DFT results

beta-quartz GeO₂ by HSE06@PBE -> theoretical smallest direct gap 5.314 eV [experimental value: GeO2 (rutile, P42/mnm): band gap 4.68 eV]
wurtzite GaN in P63mc by RPBE -> volume 12.0 Å³/atom [experimental value: volume 11.52 Å³/atom (diffraction)]
Mg₂Pb in Fm3̄m by r²SCAN -> theoretical smallest direct gap 0.650 eV
Ru4RhCo3 in Pmm2 by SevenNet-l3i5 (machine-learned potential) (remark: without LO-TO splitting) -> highest phonon wavenumber at q = 0 (without LO–TO splitting) 297 cm^-1
ZrMoSiGe in Pmmm by r²SCAN -> ΔE_f -0.20 eV/atom
Cs2AuBiI6 in P4/mmm by GGA-PBEsol -> ρ 5.545 g/cc, mean nearest-neighbour distance 3.165 Å, cell parameter a 5.982 Å, unit-cell parameter c 11.99 Å, mean bond length between the I site and its 2 nearest neighbours 2.994 Å
Li₃BiS₃ in R3c, under 15 GPa by MACE-MPA-0 (machine-learned potential) -> volume 15.0 Å³/atom
Sc₂BiAlO₆ in P6̄m2, under 16 GPa by HSE06 -> theoretical VBM–CBM gap 2.40 eV